DFT (r2SCAN) gives Ta5Mn3 [P4/mmm] (under uniaxial strain of +2.25% in the [001] direction) a V/N of 15.4 Å3/atom.
MACE-MPA-0 (machine-learned potential) gives Ru5Co3PtNi [P4mm] a c44 of 171.3 GPa, a polycrystalline Poisson's ratio ν (Hill average) of 0.290, a longitudinal wave speed cL in a polycrystal of 6.060 km s⁻¹, a polycrystalline shear wave velocity of 3.296 km s⁻¹ and a ΘD (elastic) of 466.6 K.
DFT (r2SCAN) predicts that ordered Sn0.5Ge0.5O2 [I-4] has a V/N of 18.8 Å3/atom.
optB86b-vdW predicts that cubic niobium stannide (-3% biaxial strain parallel to (110), zero out-of-plane strain) (remark: doubtful: the cells may differ in a second way, such as a distortion that only some of them made, so their differences needn't come from the stated change) has an average DOS within approximately ±0.2 eV of the Fermi level of 1.274 states/eV per atom.
hybrid DFT (HSE06) gives WGe2 [I4/mmm] a computed band gap of 0.00 eV.
Stillinger-Weber (force field) predicts that Hg4CdSe4Te [Imm2] has a min. optical phonon freq. at Γ (imag. as negative) of 35.08 cm^-1.
DFT (PBEsol) gives SmSnO [P4/nmm] an average DOS within approximately ±0.2 eV of the Fermi level of 3.038 states/eV per atom, an electron spin polarization in an energy window around EF of 87.39 % and a highest spin magnetic moment among all atomic sites of 5.099 μB.
DFT (PBEsol) gives In3AuAl3Ge2 [P-62m] (+2.4% biaxial strain in the (10-10) plane) (remark: doubtful) a strain energy per atom of 8.170 meV atom⁻¹.
PET-MAD-S 1.6 (machine-learned potential) gives Nb2AlW12 [I4/m] a V/N of 16.1 Å3/atom.
rev-vdW-DF2 gives ordered GaTe0.25Se0.75 [Cm] a V/N of 26.6 Å3/atom.
PET-OMat-S (machine-learned potential) gives V4Ru8Ga3Si [Pmmm] (under uniaxial strain of -3% in the [010] direction) a V/N of 13.4 Å3/atom.
PET-MAD-S 1.6 (machine-learned potential) predicts that SrYLuF8 [C2/m] has a ΔEf of -4.42 eV atom⁻¹.
r2SCAN+SOC gives La2Au3Al4Ge [P-4m2] a ΔEf of -0.82 eV atom⁻¹.
DFT (r2SCAN) gives Ag2SiSe3 [Cc] (at 1.5 GPa) a V/N of 22.8 Å3/atom.
PET-OMat-S (machine-learned potential) gives V2WRe2 [R-3m] a ΔEf of -0.23 eV atom⁻¹.
SevenNet-0 (machine-learned potential) gives Co3Pt2PdNi2 [Pmmm] a K0 of 190 GPa.
r2SCAN+rVV10 predicts that Ba2VInAl2S8 [P-42m] has a highest spin magnetic moment among all atomic sites of 1.788 μB.
B3LYP gives wurtzite cadmium(II) telluride (+1.6% biaxial strain parallel to (10-10), zero out-of-plane strain) a computed band gap of 1.50 eV. In experiments on CdTe (P63mc), the band gap is 1.47 eV (film, UV-Vis absorption).
DFT-LDA gives Ga3NP2 [P3m1] a computed band gap of 0.00 eV.
DFT-LDA gives Ni2AgSn [Amm2] (remark: doubtful: it includes the strain energy of another functional's geometry) a ΔEf of -0.01 eV atom⁻¹.
PET-OMat-S (machine-learned potential) gives CoTi2Te4 [C2/m] a ΔEf of -0.54 eV atom⁻¹.
PET-OMat-S (machine-learned potential) gives Cd2Mg5S4Se3 [R3m] a c44 of 15.42 GPa, a polycrystalline Poisson's ratio ν (Hill average) of 0.341, a longitudinal wave speed cL in a polycrystal of 4.704 km s⁻¹, a polycrystalline shear wave velocity of 2.309 km s⁻¹ and a ΘD (elastic) of 262.1 K.
SCAN+rVV10 gives Ca4N4ClF [C2] an average DOS within approximately ±0.2 eV of the Fermi level of 0.305 states/eV per atom.
DFT (r2SCAN) predicts that indium(III) antimonide (+1.6% biaxial strain parallel to (110), zero out-of-plane strain) has a strain energy per atom of 5.512 meV atom⁻¹ and an average in-plane stress (tensile positive) of 1.522 GPa.
PET-OMat-S (machine-learned potential) predicts that Sr3Pb3N2Bi2 [P-3m1] has a V/N of 28.8 Å3/atom.
DFT (PBEsol) gives tetragonal perovskite strontium tin oxide a V/N of 13.3 Å3/atom. In the lab, SrSnO3 (Pnma) shows a volume of 13.13 Å³/atom (diffraction).
GAM predicts that Ag4TeSeS6 [P1] has a V/N of 26.4 Å3/atom.
DFT (PBEsol) gives PtPdCu3 [Imm2] an average DOS within approximately ±0.2 eV of the Fermi level of 0.543 states/eV per atom.
SevenNet-0 (machine-learned potential) gives VNiSb [P6_3/mmc] a V/N of 14.8 Å3/atom.
WC predicts that UPtGa5 [P4/mmm] (remark: doubtful) has a net spin moment of 0.11 Bohr magnetons per atom.
hybrid DFT (HSE06) predicts that RbSbF4 [C2] (at the lattice parameters of CsSbF4) (remark: doubtful) has a hole effective mass (harmonic mean over directions) of 8.778 m0.
DFT (PBEsol) gives YAuZn2Ge [I4mm] (remark: without LO-TO splitting) a highest-frequency Γ mode without LO–TO splitting of 231 cm^-1.